Formula  Symmetry  Case  Theory  Remark  Result  measured
YIn2AlN4  Pm, monoclinic  -  DFT (PBEsol)  doubtful  mean electronic dielectric constant ε∞ 7.081; long-wavelength index of refraction (isotropic average) 2.661  -
ordered Ge0.125Si0.875  Cm, monoclinic  -  hybrid DFT (HSE06)  -  shortest bond length from Si to its first coordination sphere 2.346 Å; maximum distance from Si to its first-shell neighbors 2.402 Å  -
TiNb2CoIr2Al6  Cmmm, orthorhombic  -  hybrid DFT (HSE06)  -  density of states within about 0.4 eV of the Fermi energy 0.281 states/eV per atom; excess enthalpy over a mechanical mixture of Cmmm Ti3CoIr2Al6 and Cmmm Nb3CoIr2Al6 -15.91 meV atom⁻¹  -
ScTaTi2P2  I4mm, tetragonal  -  DFT (r2SCAN)  -  density of states within about 0.2 eV of the Fermi energy 0.416 states/eV per atom; orientationally averaged unscreened plasma frequency 3.085 eV; in-plane Drude plasma frequency 3.691 eV; c-axis unscreened plasma energy 1.137 eV; bulk resistivity × MFP, directional mean 20.96 10⁻¹⁶ Ω m²; ρ0λ within the basal plane 14.89 10⁻¹⁶ Ω m²  -
Ta6NiPt3  Amm2, orthorhombic  ε_biax = +1.5% in the (100) plane, all other strains zero  DFT (r2SCAN)  without LO-TO splitting  top zone-centre optical mode 174 cm⁻¹  -
VWAuPt  Pmmm, orthorhombic  with the lattice vectors of VWRhPt  revTPSS  -  calculated band gap 0.00 eV  -
MgBiO3  R-3, rhombohedral  -  hybrid DFT (HSE06)  without LO-TO splitting  top zone-centre optical mode 624 cm⁻¹  -
InZn  Pmmn  on the lattice of InSn  DFT (PBEsol)  -  calculated band gap 0.00 eV  -
In5Al3P8  Cm  on the lattice of In5Al3As8  hybrid DFT (HSE06)  -  calculated smallest direct gap 1.486 eV  -
CmCo2  Fd-3m, cubic  -  DFT (PBEsol)  not the ground state; without LO-TO splitting  top zone-centre optical mode 274 cm⁻¹  -
WAl2Cu  P4/mmm, tetragonal  -  SG4  -  density of states within about 0.2 eV of the Fermi energy 0.487 states/eV per atom  -
Al3Ga3P4As2  P3m1, trigonal  -  DFT (r2SCAN)  -  volume 21.2 Å^3/atom  -
Zr3Sc2Zn  P4/mmm, tetragonal  -  DFT-LDA  -  density of states within about 0.2 eV of the Fermi energy 1.060 states/eV per atom  -
HfNiP  P-6m2  +2.4% biaxial strain in the (0001) plane, other dimensions held  DFT (PBEsol)  without LO-TO splitting  top zone-centre optical mode 397 cm⁻¹  -
TiZrTaSe6  P3m1, trigonal  ε_biax = +1.5% in the (0001) plane  r2SCAN+rVV10  -  density of states within about 0.2 eV of the Fermi energy 0.379 states/eV per atom; elastic strain energy 4.578 meV atom⁻¹; mean biaxial stress (tension positive) 2.086 GPa  -
VIn3O4Cl4  Fmm2, orthorhombic  -  r2SCAN+D3(BJ)-ATM  -  calculated band gap 1.03 eV  -
PbHg2S3  Cc, monoclinic  with the lattice vectors of CdHg2S3  DFT (r2SCAN)  doubtful: a control may not isolate what it is meant to, or may not be quite as described  average nearest-neighbor distance at the 4-coordinate Pb site 2.851 Å  -
LaRhIn5  P4/mmm  -  HISS+SOC  -  density of states within about 0.2 eV of the Fermi energy 0.287 states/eV per atom  -
TiW2MoS2Se6  Pmm2, orthorhombic  -  SCAN+rVV10  -  density of states within about 0.4 eV of the Fermi energy 0.325 states/eV per atom  -
CaYB4  P6/mmm  -  BEEF-vdW  -  formation energy from the elements -0.36 eV atom⁻¹  -
TiZrB2  Amm2  on the lattice of TiTaB2  DFT (r2SCAN)  -  electron-phonon coupling constant λ 0.400; electronic mean free path ℓ at room temperature 5.174 nm  -
B2 MnPd  -  ε_biax = +2.4% in the (001) plane, all other strains zero  hybrid DFT (HSE06)  not the ground state  net magnetic moment μ 2.39 μB/atom  -
HgZnSTe  I212121  -  DFT (r2SCAN)  -  unit-cell edge length a 5.927 Å; cell parameter along the b axis 5.988 Å; lattice constant c 12.13 Å; crystal density 6.568 g/cm3; average nearest-neighbor distance 2.495 Å; shortest bond length from S to its first coordination sphere 2.347 Å  -
RbBeBr2Cl  Cmc21, orthorhombic  -  r2SCAN+D3(BJ)  -  electron effective mass m* 0.40 m₀  -
beta-lithium aluminide  -  ε_biax = +0.75% in the (110) plane  DFT (r2SCAN)  -  electrical resistivity at 300 K 38.6 μΩ·cm  unstrained LiAl (Fd-3m): resistivity 27 μΩ cm (295 K)
Ir3PtSn8  Pm-3m, cubic  -  MACE-MPA-0 (machine-learned potential)  -  shear modulus (VRH average) 29.16 GPa; Young's modulus (Voigt–Reuss–Hill average) 79.24 GPa; maximum phonon frequency at Γ (simulation cell) 150.9 cm⁻¹; excess enthalpy over a mechanical mixture of Fm-3m PtSn2 and Fm-3m IrSn2 -10.55 meV atom⁻¹; Voigt-Reuss-Hill Poisson ratio ν_VRH 0.359; longitudinal wave velocity of the polycrystalline aggregate 3.508 km/s  -
MgZnSSe  Pmm2, orthorhombic  ε_biax = +1% in the (001) plane  DFT (PBEsol)  -  volume 22.6 Å^3/atom  -
AlIn3Ga2As2P4  C2, monoclinic  -  DFT (r2SCAN)  -  hole eff. mass (directional harmonic avg.) 0.210 m₀; maximum phonon frequency at Γ (simulation cell) 407.4 cm⁻¹; excess enthalpy over a mechanical mixture of I-4m2 In2GaAsP2 and I-4m2 Al2GaAsP2 2.624 meV atom⁻¹  -
LaSc2N  R-3m, rhombohedral  -  MACE-MPA-0 (machine-learned potential)  -  shear modulus (VRH average) 36.60 GPa; Young's modulus (Voigt–Reuss–Hill average) 91.66 GPa; C11 153.7 GPa; C12 36.98 GPa; C13 23.06 GPa; C33 98.11 GPa  -
TeO3 (tellurium trioxide)  R-3c, rhombohedral  -  optB88-vdW  -  volume 12.4 Å^3/atom  volume 11.35 Å³/atom (diffraction)
SrLaNS  R3m, rhombohedral  -  DFT (r2SCAN)  -  crystal density 5.024 g/cm3; average nearest-neighbor distance 2.720 Å; unit-cell edge length a 3.938 Å; lattice constant c 20.13 Å; average nearest-neighbor distance at the 6-coordinate Sr site 2.898 Å  -
ordered GeS0.5Se1.5  P-1, triclinic  -  rVV10  -  calculated band gap 0.00 eV  -